Relaxed structures from a DFT study of In on Ti's site in BaTiO3 (P4mm)

They can include metastable forms and reference structures, such as a clean host or a free molecule. Learned potentials proposed many of the starting structures, and made any amorphous part.

A periodic cell (Ba12InO36Ti11, charge +1), relaxed in r2SCAN with forces of up to 0.16 eV/Å left:
60
Lattice="-3.972 -7.944 -4.1134 3.972 -7.944 4.1134 -7.944 3.972 4.1134" pbc="T T T"
Ti -5.976 -5.964 -2.145
O -5.984 -7.957 -2
O -7.992 -5.955 -1.963
O -4.068 -6.026 -1.998
O -1.959 -3.852 -1.987
O -3.971 -10.009 -1.908
Ti -2.008 -10.145 -1.767
Ba -7.855 -3.924 -0.073
Ba -4.055 -7.97 0.033
Ba -7.928 -7.949 -0.005
Ba -3.964 -3.968 -0.005
Ba -0.012 -3.951 -0.005
O -2.035 -13.879 0.121
O -5.989 -9.93 0.081
O -1.965 -9.907 0.072
O -1.97 -6.06 0.073
O -5.989 -5.947 0.12
O -5.917 -1.954 0.059
O -1.965 -1.974 0.147
O -9.922 -5.372 0.534
O -9.932 -4.304 1.628
Ti -6.007 -9.935 2.031
Ti -5.994 -5.963 1.969
Ti -2.007 -5.964 1.95
In -9.922 -1.968 1.996
Ti -5.935 -1.981 1.99
Ti -1.978 -1.972 2.013
O -1.96 -11.895 2.096
O -3.913 -9.93 2.06
Ti -1.993 -9.91 2.101
O 0.023 -9.908 2.088
O -1.966 -7.966 2.106
O -5.938 -7.941 2.071
O 1.98 -7.917 2.091
O -3.947 -5.988 2.082
O 0.012 -5.96 2.079
O -5.926 -3.974 2.089
O -1.993 -4.021 2.075
O 1.989 -3.999 2.071
O -7.836 -2.035 2.087
O -3.974 -1.994 2.104
O -7.919 -6.027 2.208
O -5.952 0.042 2.17
O -5.954 -9.934 3.981
Ba 3.876 -7.897 4.042
Ba -7.9 -7.992 4.148
Ba 0.018 -7.956 4.1
Ba -3.997 -7.949 4.073
O -1.991 -5.997 4.143
Ba -7.889 -3.998 4.116
Ba -3.971 -3.958 4.06
Ba -0.056 -4 4.147
O -5.915 -5.943 4.228
O -5.96 -1.988 4.192
Ti -2.008 -5.937 5.944
Ti -5.986 -2.052 6.038
Ti -5.966 -5.966 6.069
O -1.979 -4 6.15
O -4.003 -1.979 6.191
O -3.915 -5.93 6.263

A periodic cell (Ba26InO78Ti25, charge +1), relaxed in r2SCAN with forces of up to 0.11 eV/Å left:
130
Lattice="11.9159 3.972 0 0 11.9159 -4.1134 3.972 0 12.3402" pbc="T T T"
O 1.989 11.578 -2.509
Ti 9.9 9.936 -2.155
Ti 5.93 9.935 -2.13
Ti 9.916 13.904 -2.134
O 1.985 7.925 -2.034
O 5.969 7.924 -1.991
O 7.955 9.909 -2.003
O 11.92 9.925 -1.992
O 5.985 11.894 -1.997
O 9.919 11.897 -1.995
O 7.96 13.886 -1.984
O 3.993 9.866 -1.899
O 11.906 13.834 -1.895
Ti 1.951 9.717 -1.759
O 1.983 2.002 -0.145
Ba 3.981 3.969 -0.038
Ba 7.935 3.974 -0.031
Ba 4.024 7.894 0.039
Ba 7.944 7.936 -0.029
Ba 11.895 7.937 -0.04
Ba 4.036 11.91 0.032
Ba 7.939 11.91 -0.013
O 6.003 2.002 0.117
O 5.963 5.943 0.128
O 1.981 5.99 0.101
O 9.884 5.966 0.115
O 5.978 9.922 0.122
O 9.918 9.913 0.134
O 1.981 9.968 0.092
Ba 11.843 11.858 0.05
O 9.913 13.899 0.143
Ti 1.98 5.966 1.95
In 1.982 2.022 1.99
Ti 5.98 1.983 1.968
Ti 5.961 5.942 1.971
Ti 9.9 5.951 1.962
Ti 5.975 9.915 1.96
Ti 9.915 9.905 1.976
Ti 9.901 13.893 1.986
O 4.071 1.926 2.113
O 9.902 3.946 2.115
O 5.961 3.975 2.128
O 1.982 4.112 2.122
O 11.81 5.897 2.117
O 3.983 5.984 2.117
O 7.926 5.954 2.135
O 5.965 7.949 2.11
O 9.919 7.945 2.124
O 1.983 7.991 2.111
Ti 1.98 9.927 2.109
O 3.961 9.936 2.102
O 7.941 9.935 2.127
O 11.895 9.955 2.121
O 5.952 11.918 2.108
O 9.917 11.924 2.124
O 11.93 13.911 2.113
Ba 3.989 3.981 4.105
Ba 7.926 3.971 4.111
Ba 3.97 7.923 4.098
Ba 7.947 7.926 4.096
Ba 11.899 7.949 4.101
Ba 7.947 11.941 4.083
Ba 11.896 11.904 4.104
Ba 3.969 11.953 4.082
O 1.979 1.89 4.21
Ba 11.837 3.965 4.152
O 5.952 9.914 4.158
O 9.914 9.92 4.245
O 13.899 9.959 4.245
O 9.953 13.91 4.213
O 13.915 13.901 4.184
O 5.972 1.992 4.264
O 5.951 5.989 4.269
O 9.903 5.965 4.255
Ti 5.952 9.955 5.948
Ti 5.955 1.988 6.121
Ti 5.949 5.961 6.113
Ti 9.902 5.964 6.096
Ti 13.887 5.953 6.092
Ti 9.928 9.93 6.081
Ti 13.899 9.932 6.076
Ti 9.92 13.921 6.056
Ti 13.88 13.906 6.077
O 3.958 1.992 6.215
O 7.947 1.998 6.245
O 5.949 3.996 6.232
O 9.927 3.983 6.23
O 13.895 3.971 6.241
O 3.965 5.975 6.238
O 7.933 5.981 6.25
O 11.912 5.966 6.216
O 13.899 7.936 6.189
O 9.917 7.958 6.237
O 4.003 9.947 6.241
O 11.909 9.93 6.228
O 5.956 11.895 6.159
O 9.953 11.921 6.21
O 13.909 11.935 6.222
O 11.953 13.904 6.205
O 5.952 8.01 6.306
O 7.907 9.947 6.253
Ba 8.045 11.976 8.146
Ba 3.965 3.964 8.201
Ba 7.929 3.967 8.211
Ba 11.894 3.991 8.211
Ba 3.945 7.947 8.222
Ba 7.947 7.957 8.23
Ba 11.902 7.958 8.202
Ba 11.919 11.917 8.207
O 5.953 1.993 8.316
O 5.948 5.97 8.339
O 9.91 5.976 8.338
O 13.876 5.965 8.302
O 13.905 9.939 8.338
O 13.917 13.9 8.348
O 9.908 9.928 8.359
O 5.96 10.504 8.756
Ti 5.94 1.952 10.248
Ti 5.938 5.87 10.188
Ti 9.921 5.976 10.183
Ti 13.877 5.979 10.154
O 3.937 1.986 10.285
O 7.982 1.99 10.29
O 5.955 3.988 10.3
O 9.938 3.968 10.332
O 13.888 3.966 10.304
O 7.938 5.954 10.344
O 11.909 5.954 10.316
O 13.9 7.933 10.326
Ba 15.783 4.028 12.257

A periodic cell (Ba12InO36Ti11, charge +1), relaxed in HSE06 with forces of up to 0.17 eV/Å left:
60
Lattice="-3.972 -7.944 -4.1134 3.972 -7.944 4.1134 -7.944 3.972 4.1134" pbc="T T T"
Ti -5.979 -5.909 -2.159
O -7.995 -5.958 -1.961
O -4.086 -6.029 -1.995
O -3.952 -10.031 -1.874
Ti -2.113 -10.158 -1.757
Ba -7.865 -3.918 -0.106
Ba -4.086 -7.949 0.033
Ba -3.982 -3.967 -0.024
Ba -0.033 -3.961 -0.033
O -2.035 -13.882 0.144
O -5.981 -9.933 0.114
O -1.947 -9.93 0.081
O -1.957 -6.061 0.076
O -5.996 -5.952 0.134
O -5.903 -1.96 0.078
O -1.952 -1.98 0.183
O -9.909 -5.28 0.631
O -9.896 -4.29 1.723
Ti -2.063 -5.93 1.926
Ti -6.088 -9.951 2.019
Ti -6.058 -5.98 1.951
In -9.933 -1.961 1.991
Ti -5.964 -1.996 1.952
Ti -2.045 -1.933 1.997
O -1.95 -11.924 2.105
O 2.038 -11.789 2.122
O -7.935 -9.917 2.081
O -3.847 -9.928 2.065
Ti -2.034 -9.865 2.06
O 0.082 -9.909 2.091
O -9.904 -7.961 2.06
O -1.93 -7.995 2.098
O -5.92 -7.936 2.071
O 2.013 -7.913 2.097
O -3.901 -6.001 2.072
O 0.054 -5.97 2.077
O -1.974 -4.056 2.076
O -5.912 -3.958 2.082
O -7.821 -2.028 2.082
O -3.947 -2.005 2.111
O -2.006 -0.047 2.125
O -7.867 -6.025 2.213
O -5.936 0.027 2.159
O -5.945 -9.933 3.982
Ba -4.009 -7.946 4.044
Ba -3.983 -3.963 4.043
Ba -7.911 -7.985 4.124
Ba 0.016 -7.949 4.086
Ba 3.875 -7.892 4.051
O -1.989 -6.009 4.148
Ba -7.907 -4.007 4.086
Ba -3.972 -0.003 4.083
O -5.895 -5.932 4.237
Ba -0.084 -4.011 4.16
O -5.96 -1.999 4.215
Ti -2.019 -5.96 5.923
Ti -5.994 -5.969 6.048
Ti -6.048 -2.063 6.022
O -1.968 -4 6.142
O -3.872 -5.935 6.287

A periodic cell (Ba12InO36Ti11, charge +1), relaxed in DD-RSH-CAM with forces of up to 0.16 eV/Å left:
60
Lattice="-3.972 -7.944 -4.1134 3.972 -7.944 4.1134 -7.944 3.972 4.1134" pbc="T T T"
Ti -5.974 -5.917 -2.156
O -8.005 -5.956 -1.962
O -4.095 -6.017 -1.998
O -3.946 -10.037 -1.865
Ti -2.125 -10.159 -1.747
Ba -7.867 -3.916 -0.106
Ba -4.092 -7.951 0.037
Ba -3.983 -3.968 -0.03
Ba -0.041 -3.972 -0.042
O -5.983 -9.934 0.122
O -1.949 -9.946 0.081
O -6 -5.957 0.143
O -1.958 -6.049 0.078
O -5.899 -1.963 0.075
O -2.035 -13.884 0.159
O -1.947 -1.983 0.2
O -9.91 -5.216 0.702
O -9.895 -4.269 1.804
Ti -2.062 -5.935 1.925
Ti -5.964 -2.006 1.933
Ti -6.102 -9.961 2.019
Ti -2.035 -9.875 2.047
Ti -6.065 -5.988 1.951
In -9.931 -1.95 1.985
Ti -2.048 -1.94 2.002
O -1.956 -11.926 2.107
O 2.038 -11.775 2.113
O -7.933 -9.919 2.083
O -3.833 -9.929 2.067
O 0.09 -9.908 2.082
O -9.906 -7.955 2.061
O -1.931 -8.001 2.086
O -5.922 -7.938 2.074
O 2.015 -7.909 2.091
O -3.894 -6.001 2.064
O 0.063 -5.971 2.073
O -1.977 -4.061 2.074
O -5.912 -3.953 2.077
O -7.81 -2.016 2.072
O -3.94 -2.005 2.108
O -5.933 0.032 2.14
O -2.005 -0.048 2.127
O -7.86 -6.026 2.213
O -5.948 -9.94 3.972
Ba -4.009 -7.95 4.035
Ba -3.983 -3.967 4.038
Ba -7.91 -7.987 4.126
Ba 0.02 -7.954 4.075
Ba 3.872 -7.896 4.054
O -1.988 -6.012 4.137
Ba -7.907 -3.999 4.085
Ba -3.967 -0.015 4.073
O -5.895 -5.93 4.236
Ba -0.095 -4.019 4.164
O -5.956 -1.997 4.22
Ti -2.016 -5.97 5.905
Ti -5.994 -5.962 6.035
Ti -6.047 -2.06 6.014
O -1.975 -3.998 6.139
O -3.866 -5.938 6.279
